DFT results

crystal & space group & experimental value & theory & remark & formation energy from the elements [eV/atom] \\
\hline
Pd4GeSi3 & No. 26 & - & PBEsol & - & -0.59 \\
ReMoS3Se & No. 156 & - & PBE+D3(BJ) & - & -0.64 \\
Al3CuPt & No. 156 & - & PBEsol & - & -0.61 \\
HfSi3C2Ge2 & No. 25 & - & PET-MAD-S 1.6 (machine-learned potential) & - & 0.14 \\
CuLuNCl & No. 156 & - & PBE & doubtful: it includes the strain energy of another functional's geometry & -0.99 \\
CoPtSi2 & P21 & - & LDA & - & -0.54 \\
RuCo2NiSi8 & Pmmm & - & r2SCAN & doubtful: it includes the strain energy of another functional's geometry & -0.38 \\
AlGa5P4As2 & No. 8 & - & PBEsol & - & -0.39 \\
BVC2 & R3m & - & r2SCAN & doubtful: it includes the strain energy of another functional's geometry & 0.32 \\
Cu3Ru & No. 65 & - & PBEsol & - & 0.19 \\
α-cristobalite SiO2 & No. 92 & formation enthalpy -909.5 kJ/mol, or -3.142 eV/atom (α-cristobalite, 298 K) & rVV10 & - & -2.88 \\
PbZn2O4 & No. 227 & - & SevenNet-0+D3(BJ) (machine-learned potential) & - & -1.18 \\
Pb3Sr & No. 221 & - & MACE-MPA-0 (machine-learned potential) & - & -0.35 \\
KRbH2 & No. 123 & - & r2SCAN & - & -0.27 \\
Cu6S2HCl & No. 5 & - & PBEsol & - & -0.13 \\
GeBiSbTe4 & No. 119 & - & PBE+SOC & doubtful: it includes the strain energy of another functional's geometry & -0.02 \\
Ni3CoFe4 & No. 99 & - & revPBE & doubtful: it includes the strain energy of another functional's geometry & 0.03 \\
SnAl2CdO6 & No. 187 & - & SevenNet-l3i5 (machine-learned potential) & - & -1.57 \\
Mo2NbZrSi4 & No. 47 & - & PBEsol & - & -0.30 \\
Ru2NbTa & No. 123 & - & rev-vdW-DF2 & doubtful: it includes the strain energy of another functional's geometry & -0.28 \\
OsWP4 & No. 8 & - & r2SCAN & doubtful: it includes the strain energy of another functional's geometry & -0.25 \\
TiNbSr2O6 & No. 87 & - & PBEsol & - & -3.15 \\
Si2GeSn & No. 187 & - & PBE & doubtful: it includes the strain energy of another functional's geometry & 0.14 \\
TiScN2 & No. 123 & - & PET-OMat-S (machine-learned potential) & - & -1.85 \\
Sn3SiO8 & No. 71 & - & revPBE & - & -1.51 \\
BaSc2HfO6 & R32 & - & PBE & - & -3.17 \\
Sn3SSeTe & No. 156 & - & PBEsol & - & -0.39 \\
MgZnO2 & C2/c & - & SevenNet-l3i5+D3(BJ) (machine-learned potential) & - & -2.10 \\
Ta2ScLuO8 & No. 3 & - & PBEsol & - & -3.29 \\
NiMgAsCl & No. 187 & - & PBEsol & - & -0.17 \\
Sn4Pd & No. 68 & formation enthalpy -135 kJ/mol & PBEsol & - & -0.28 \\
YAl4N5 & I4/mmm & - & r2SCAN & - & -1.26 \\